DFT results

## cubic Y$_{6}$Ga$_{2}$N (space group Fm$\bar{3}$m)
WC results
calculated electronic band gap: 0.00 eV

## tetragonal HfRh$_{4}$In$_{2}$Si (space group P4/mmm), under biaxial strain of -2% in the (001) plane
HSE06 results
remark: doubtful
energy relative to the unstrained structure: 11.61 meV/atom

## monoclinic Mn$_{2}$Fe$_{3}$Co$_{2}$Pt (space group C2/m)
PBEsol results
net magnetic moment μ: 2.20 μB per atom

## hexagonal TlPbGeO$_{3}$F (space group P$\bar{6}$m2), 5 GPa
LDA results
average volume per atom: 17.2 Å^3/atom

## L12 Pt$_{3}$Sn, -2% axial strain in the [111] direction
PBEsol results
average volume per atom: 16.0 Å^3/atom
expt.: unstrained Pt3Sn (Pm-3m): volume = 16.00 Å³/atom (diffraction)

## trigonal InAl$_{5}$As$_{3}$P$_{3}$ (space group P3m1)
GLLB-SC results
reciprocal of the direction-averaged inverse hole effective mass: 0.326 m₀

## Rb3Ag3As2 (space group R-3m)
r2SCAN results
calculated electronic band gap: 1.63 eV

## triclinic C$_{10}$H$_{8}$Br$_{2}$F$_{2}$Sb$_{2}$Ni (space group P$\bar{1}$)
PBEsol+SOC results
net magnetic moment μ: 0.03 μB per atom

## Cs2LuScSe4 (space group R-3m)
PBEsol results
bulk modulus: 41 GPa

## Co6PtNi5 (space group Immm)
mTASK results
net magnetic moment μ: 1.35 μB per atom

## monoclinic NaHTe (space group P2$_{1}$/m)
BEEF-vdW results
v$_{t}$ (polycrystal): 1.446 km/s
Debye temperature Θ$_{D}$ from the average sound velocity: 164.7 K

## zinc telluride, +2.25% [110]/[001] shear strain
PBEsol results
reciprocal of the direction-averaged inverse hole effective mass: 0.196 m₀
energy relative to the unstrained structure: 1.420 meV/atom
shear component of the stress tensor: 0.723 GPa
expt.: unstrained ZnTe (zincblende, F-43m): hole mass = 0.6 m_e

## tetragonal Cr$_{8}$Co (space group I4/mmm), +1.2% axial strain in the [100] direction
r2SCAN results
remark: doubtful
average volume per atom: 11.4 Å^3/atom

## monoclinic La$_{2}$Cu$_{2}$CSi$_{2}$ (space group C2/m)
PET-OMat-S (machine-learned potential) results
heat of formation: -0.34 eV/atom

## monoclinic MnPt$_{2}$Co$_{3}$ (space group C2/m)
PBEsol results
average volume per atom: 12.4 Å^3/atom

## orthorhombic La$_{3}$Li$_{2}$Sn$_{2}$ (space group Immm), under biaxial strain of -2.4% in the (001) plane
r2SCAN results
unit-cell parameter a: 4.530 Å
cell parameter along the b axis: 4.632 Å
c-axis length: 19.33 Å
mass per unit volume: 5.470 g/cc
mean nearest-neighbour (NN) spacing: 2.946 Å
minimum distance from Sn to its nearest neighbors: 2.701 Å

## trigonal NbMo$_{3}$Se$_{5}$Te$_{3}$ (space group P3m1)
PBEsol results
calculated electronic band gap: 0.00 eV

## YAsO4 (space group I41/amd)
PBEsol results
average volume per atom: 10.9 Å^3/atom
expt.: volume = 12.40 Å³/atom (diffraction)

## BaScTi2O6 (space group P4/mmm)
MACE-MPA-0 (machine-learned potential) results
remark: without LO-TO splitting
highest-frequency Γ mode without LO–TO splitting: 721 cm-1

## orthorhombic lead carbonate (space group Pmmn)
r2SCAN+rVV10 results
remark: doubtful
reciprocal of the direction-averaged inverse hole effective mass: 2.820 m₀

## Sr2ZrPt3Sb4 (space group P-4m2)
MACE-MPA-0 (machine-learned potential) results
heat of formation: -0.79 eV/atom

## monoclinic Zr$_{2}$CN (space group C2/m)
PBEsol results
average volume per atom: 12.3 Å^3/atom

## delafossite AgInO2 (space group R-3m), +3.6% shear strain between [11-20] and [0001]
PBEsol results
remark: doubtful: the gap is so narrow that the bands may be inverted
reciprocal of the direction-averaged inverse hole effective mass: 1.149 m₀

## trigonal CaB$_{2}$F$_{8}$ (space group P$\bar{3}$m1)
rev-vdW-DF2 results
average volume per atom: 12.4 Å^3/atom
expt.: CaB2F8 (Pbca): volume = 12.56 Å³/atom (diffraction)